Simulation summary

B1 F1 S1 (Amm2); HSE06+D3 (remark: doubtful: two programs disagree under rev-vdW-DF2); b-axis length 6.671 Å; c-axis lattice parameter 5.568 Å
C1 O2 (Cmce), at 0.5 GPa; r2SCAN+rVV10 (remark: doubtful); b-axis length 4.693 Å; c-axis lattice parameter 6.377 Å; volumetric strain -3.724 %
Ca3 Ga4 Si2 (C2/m); DFT-PBEsol (remark: doubtful); b-axis length 4.168 Å
C3NH5Br, freestanding sheet; DFT-HSE06; b-axis length 8.957 Å; thickness t measured between outermost atomic centres 4.347 Å
C7H7ClO4 (P-1); r2SCAN+D3(BJ); b-axis length 8.103 Å; c-axis lattice parameter 12.96 Å; crystal density 1.671 g/cm^3; avg. NN distance r_NN 1.147 Å; distance from hydrogen to the closest atom in its first coordination shell 0.973 Å; maximum first-shell H–neighbour separation r_max 1.083 Å; vs observed: a = 3.729, b = 8.243, c = 13.056 Å (single crystal, 120 K, single-crystal diffraction, on the paper's own axes)
C8H18N2Te4 (C2/m); r2SCAN+D3(BJ) (remark: doubtful); b-axis length 7.479 Å
Ba2CaAu (Pmmn); DFT-r2SCAN; b-axis length 11.32 Å; c-axis lattice parameter 7.447 Å; crystal density 4.737 g/cm^3; avg. NN distance r_NN 3.168 Å; distance from calcium to the closest atom in its first coordination shell 2.955 Å; maximum first-shell Ca–neighbour separation r_max 2.955 Å
Pd1 Pu1 (Pnma); DFT-PBEsol; b-axis length 4.274 Å; c-axis lattice parameter 5.709 Å; crystal density 13.40 g/cm^3; avg. NN distance r_NN 2.846 Å; vs observed: a = 7.036, b = 4.55, c = 5.663 Å (diffraction, on the paper's own axes), density 12.65 g/cm³ (FeB type, X-ray density, X-ray diffraction)